DFT results

At the r²SCAN level, MgZn2In2O6 (R3m) shows a static permittivity of 12. According to GGA-PBEsol, BeMg3Te3S (Cm) has a static permittivity of 9. At the GGA-PBEsol level, BiInS3 (P21/m) (ε_biax = -1.6% in the (010) plane) shows a static permittivity of 32. According to GGA-PBEsol, Rb2CP2 (C2/m) has a static permittivity of 7. According to GGA-PBEsol, table salt (P42/mnm) has a static permittivity of 4. Experimentally, NaCl (Fm-3m) has a static permittivity of 5.9. According to GGA-PBEsol, MgLiVO4 (Cmcm) (under 5 GPa pressure) has a static permittivity of 9. In the lab, MgLiVO4 (Cmcm) at ambient pressure shows a static permittivity of 9.1 (microwave dielectric measurement). At the GGA-PBEsol level, MgZnHfO4 (Cm) shows a static permittivity of 17. At the r2SCAN+D3(BJ) level, NaLiCdTiO4 (I-4) shows a static permittivity of 8. According to r²SCAN, Al5C3N (P63mc) has a static permittivity of 14. According to GGA-PBEsol, cubic perovskite CsYbCl3 (Pm-3m) (+0.8% uniaxial strain along [110]) has a static permittivity of 9. At the r²SCAN level, AlIn3S2Se4 (P1) shows a static permittivity of 11. At the GGA-PBEsol level, SrBi2O6 (P-31m) (under 3 GPa pressure) shows a static permittivity of 11.